r²SCAN+rVV10 predicts that In₃Rb₂Sb₃Te (Cm, #8) has a cell volume per atom of 37.3 Å3/atom.
r²SCAN+rVV10 gives ZnBr₂ (R3̄m, #166) a cell volume per atom of 25.0 Å3/atom. Experimentally, ZnBr2 (I41/acd) has a volume of 29.42 Å³/atom (diffraction).
r²SCAN predicts that Rh₂Ni₃YSi₃ (Cmcm, #63) has a cell volume per atom of 14.3 Å3/atom.
rev-vdW-DF2 predicts that AuAg₂CsTe₂ (P1, #1) has a cell volume per atom of 31.4 Å3/atom.